Calculated properties

| Compound | Space group | Method | V/N [Å³/atom] | observed |
|---|---|---|---|---|
| BaGeF6 | R-3m | r²SCAN | 13.8 | volume = 13.63 Å³/atom (diffraction) |
| Cu2Ni13Ge5 | P4/m | r²SCAN | 11.2 | - |
| TiAl3 | I4/mmm | r²SCAN | 15.6 | - |
| W2Ti3C4N | R-3m | r²SCAN | 10.0 | - |